r²SCAN gives Sc5GaAl4 in P4/mmm a bulk modulus B_0 of 82 GPa.
r²SCAN predicts that orthorhombic NbW₂Mo₃ in Cmmm has a bulk modulus B_0 of 271 GPa.
r²SCAN predicts that tetragonal Hf₂Ni₂Ir₂ZnAl in P4̄m2 has a bulk modulus B_0 of 198 GPa.
r²SCAN+U gives T′-La438 a bulk modulus B_0 of 142 GPa. When it is measured, the bulk modulus is 134 GPa (synchrotron powder XRD in a diamond anvil cell).
r²SCAN+rVV10 gives monoclinic HgAsP in C2 a bulk modulus B_0 of 34 GPa.
r²SCAN+rVV10 predicts that orthorhombic BaAg₂ZrS₄ in I222 has a bulk modulus B_0 of 42 GPa.
r²SCAN gives tetragonal Pd₉AuSb₂ in P4/mmm a bulk modulus B_0 of 165 GPa.
r²SCAN+rVV10 predicts that rhombohedral palladium monotelluride (PdTe) in R3̄m has a bulk modulus B_0 of 62 GPa.
r²SCAN gives hexagonal LaPd₄Ga₆ in P6̄m2 a bulk modulus B_0 of 119 GPa.
r²SCAN+rVV10 gives orthorhombic La₃GeP in Pmmn a bulk modulus B_0 of 60 GPa.
r²SCAN predicts that Fe2MnSn in I4mm has a bulk modulus B_0 of 112 GPa.
r²SCAN gives Sr5ZnIn4 in P4/mmm a bulk modulus B_0 of 30 GPa.
r²SCAN predicts that tetragonal Hf₂Co in I4/mcm has a bulk modulus B_0 of 131 GPa.
r²SCAN predicts that orthorhombic Ni₅PdP₂ in Immm has a bulk modulus B_0 of 194 GPa.
r²SCAN gives orthorhombic Sc₃PdS in Cmcm a bulk modulus B_0 of 91 GPa.
r²SCAN gives hexagonal Ti₃C₂Sb in P6₃/mmc a bulk modulus B_0 of 169 GPa.
r²SCAN+U predicts that Mn3TeO8 in P1 has a bulk modulus B_0 of 182 GPa.
r²SCAN gives tetragonal Ru₃Al₂Sn in P4/mmm a bulk modulus B_0 of 215 GPa.
r²SCAN predicts that tetragonal Nb₄CrRu₃ in P4/mmm has a bulk modulus B_0 of 240 GPa.
r²SCAN+rVV10 predicts that monoclinic Sr₂YAgSe₄ in P2/m has a bulk modulus B_0 of 56 GPa.
r²SCAN gives trigonal Sr₉In₃N₂ in P3̄m1 a bulk modulus B_0 of 29 GPa.
r²SCAN+rVV10 gives PtS4F in P-1 a bulk modulus B_0 of 24 GPa.
r²SCAN gives Ca2TiIr3Ge4 in P-4m2 a bulk modulus B_0 of 127 GPa.
r²SCAN predicts that tetragonal Hf₂ZrPd₃ in P4/mmm has a bulk modulus B_0 of 141 GPa.
r²SCAN gives tetragonal Ba₃CaB₂₄ in P4/mmm a bulk modulus B_0 of 151 GPa.
r²SCAN+rVV10 predicts that tetragonal Cu₆NbVTe₈ in P4̄2m has a bulk modulus B_0 of 38 GPa.
r²SCAN predicts that hexagonal TiFe₆Si₆ in P6/mmm has a bulk modulus B_0 of 170 GPa.
r²SCAN predicts that rhombohedral Sc₃RuZn₈ in R3m has a bulk modulus B_0 of 103 GPa.
r²SCAN predicts that orthorhombic Sc₄Ga₃Al in Pmm2 has a bulk modulus B_0 of 80 GPa.
r²SCAN predicts that tetragonal Er₂Ni₂In in P4/mbm has a bulk modulus B_0 of 94 GPa.
r²SCAN gives monoclinic dibarium trisilicate (Ba₂Si₃O₈) in P2₁ a bulk modulus B_0 of 63 GPa.
r²SCAN gives cubic MgRh₂Zn in Fm3̄m a bulk modulus B_0 of 160 GPa.